Calculated properties

GaS (gallium(II) sulfide), neutral antisite Ga on the S sublattice in a sheet, 36-atom simulation cell, S-rich chemical potentials / DFT (PBE) / ΔE_f 4.8 eV
Hf6CoNi3Si6 (Cm) / DFT (PBEsol) / density of states N(E) averaged over approximately E_F ± 0.4 eV 0.552 states/eV per atom / E_mix (ref. Hf3Co2Si3 and Hf3Ni2Si3, both Cmcm) 1.747 meV/atom
Hg5S4Te (I-4m2), substitutional Bi impurity at the Te site, site fraction 1/5 / HSE03 (remark: doubtful) / net spin magnetisation per cell 1 μ_B
demicheleite-(I) (bismuth sulfoiodide) / DFT (PBEsol) / lattice parameter along the a axis 8.451 Å / cell parameter along the b axis 4.129 Å / lattice constant c 10.28 Å / mass density 6.814 g cm⁻³ / ⟨d_NN⟩ 2.808 Å / shortest nearest-neighbor distance 2.611 Å; vs experiment: a = 8.513, b = 4.176, c = 10.262 Å (powder X-ray diffraction, on the paper's own axes), density 6.75 g/cm³ (paraelectric phase I, X-ray density)
ScAlO3 (scandium aluminate) (C2/m), (001)-oriented surface, t_film = 12.8 Å / DFT-LDA / electron affinity 2.7 eV
Al4Sb3P (P-43m), substitutional Ge impurity at the Sb site, site fraction 1/12 / DFT (PBE) / lattice parameter along the a axis 6.016 Å / mean dopant-site bond length (CN = 4) 2.490 Å / change in average atomic volume -1.375 %
CuAgI2 (P-4m2) / DFT (PBEsol) / cell volume per atom 30 A^3/atom
SnHfS2Se2 (P3m1) / DFT (PBE) / calculated bandgap energy 0.7 eV